DFT results

crystal; space group; case; theory; remark; result; experimental value
trigonal NbTa2C3(10-10) slab; #164; 5.4 Å thin film; PBEsol; -; E_vac − EF 4.32 eV; -
alpha-quartz GeO2; P3221; (0001) surface, 5.7 Å film; RPBE; doubtful: it includes the strain energy of another functional's geometry; surface energy 1.45 J m-2; -
hexagonal ordered In0.5Ga0.5Se; #187; Pb_In, 1 out of 8; PBE+D3(BJ); doubtful: the moment doesn't fit the electron count, so bands are partly filled on this k-mesh; calculated gap between the highest occupied and lowest unoccupied levels 0.000 eV; -
tetragonal ordered Zr0.5Ti0.5N(110) slab; #123; 8.8 Å thin film; BLYP; doubtful: it includes the strain energy of another functional's geometry; surface energy 0.96 J m-2; -
orthorhombic SiSeS; #50; As_Se, 1 out of 16; PBE+D3; -; "total spin moment per cell 1 μ_B; highest spin moment of any atom 0.310 μ_B"; -
graphite (C); #194; two-dimensional (2D) nanosheet, 4-layer slab; vdW-DF2; doubtful; E_vac − EF 4.55 eV; C (graphene, P63/mmc): work function = 4.34 eV (monolayer, film)
trigonal AlHfN2; #164; -; PET-OMat-S (machine-learned potential); -; volume 10.4 A^3/atom; -
monoclinic Mg2CaI6; #12; two-dimensional (2D) nanosheet, 1L; PBE+D3(BJ); -; "mean nearest-neighbor separation 2.949 Å; thickness between the outermost atoms 3.575 Å; unit-cell parameter a 4.218 Å; cell parameter along the b axis 22.10 Å"; -